Simulation summary

rhombohedral MoSeTe (R3m), -1.5% (0001) biaxial strain | rev-vdW-DF2 | strain normal to the (0001) plane 1.042 %
tetragonal LiBa2NS (P4/mmm) | PBEsol | volume 23.2 Å³ per atom
orthorhombic BaHgSe2 (Amm2) | EV93 | calculated band gap 1.57 eV [experimental value: BaHgSe2 (Pmc21): band gap = 1.56 eV (optical diffuse reflectance spectroscopy)]
trigonal CrHfAs2 (P-3m1) | AM05 | density of states within about 0.4 eV of the Fermi level 0.486 states/eV per atom | largest spin moment on one atom 2.814 μB
trigonal PtSi4C4Sn (P3m1), +1.5% (11-20) biaxial strain | PBEsol | lowest optical phonon at the zone centre (negative if imaginary) 51.88 cm⁻¹
trigonal Ti6O (P-31m), -2% (11-20) biaxial strain | SevenNet-l3i5 (machine-learned potential) | lowest optical phonon at the zone centre (negative if imaginary) 129.2 cm⁻¹
tetragonal Ni3Sb (I4/mmm) | vdW-DF3-opt2 | calculated band gap 0.00 eV
rhombohedral TaO (R-3m) | LDA+SOC | density of states within about 0.2 eV of the Fermi level 0.414 states/eV per atom | mean Fermi velocity 7.746 10⁵ m/s
BaNi3O4 (Cmmm), on the lattice of BaCu3O4 | HSE06 | largest spin moment on one atom 1.633 μB
rhombohedral AlGeTe2 (R-3m), in the InGeTe2 lattice | vdW-DF | calculated band gap 0.00 eV
orthorhombic W2Co3Al (Cmmm), (001) plane strained biaxially by -3.6%, remaining dimensions unchanged | EAM (force field) | energy relative to the unstrained cell 45.08 meV/atom | mean in-plane stress, positive in tension -15.94 GPa
monoclinic ScInSe2O6F2 (Pm) | SevenNet-0 (machine-learned potential) (remark: without LO-TO splitting) | highest zone-center phonon frequency 807 cm⁻¹
rock-salt InAs | HISS | volume 22.5 Å³ per atom [experimental value: InAs (F-43m): volume = 27.79 Å³/atom (diffraction)]
cubic Hf3RuCN3 (Pm-3m) | LDA (remark: doubtful: it includes the strain energy of another functional's geometry) | formation energy -1.31 eV per atom
cubic Sc2PdAg (Fm-3m) | optB86b-vdW | density of states within about 0.2 eV of the Fermi level 0.820 states/eV per atom | mean Fermi velocity 4.628 10⁵ m/s
La2PBr2 (C2/m) | r2SCAN+SOC | calculated band gap 0.00 eV